Calculated properties

* tetragonal Hf3TiRh2 (space group P4mm), (001) biaxial strain, ε = -2.25%: hybrid DFT (HSE06) volume 17.4 Å³ per atom
* monoclinic Tl3TeBr (space group C2/m): hybrid DFT (HSE06) volume 38.3 Å³ per atom
* Ga4AlP4Sb (space group Imm2): DFT (r2SCAN) volume 21.8 Å³ per atom
* La6Cu3Ni (space group Amm2), -0.5% uniaxial strain along [010]: DFT (PBEsol) volume 24.8 Å³ per atom
* Nb2VRh (space group P4/mmm): optPBE-vdW volume 16.0 Å³ per atom
* 3R-TaS2 (space group R3m), -2% biaxial strain in the (0001) plane: r²SCAN+D3(BJ) volume 18.7 Å³ per atom [experimental value: unstrained TaS2 (Fmm2): volume = 35.06 Å³/atom (diffraction)]
* trigonal Mn6N (space group P-31m), (0001) biaxial strain, ε = +1.6%: SevenNet-l3i5 (machine-learned potential) volume 10.8 Å³ per atom
* rhombohedral MgCdZn2Se4 (space group R3m): MACE-MPA-0 (machine-learned potential) volume 26.2 Å³ per atom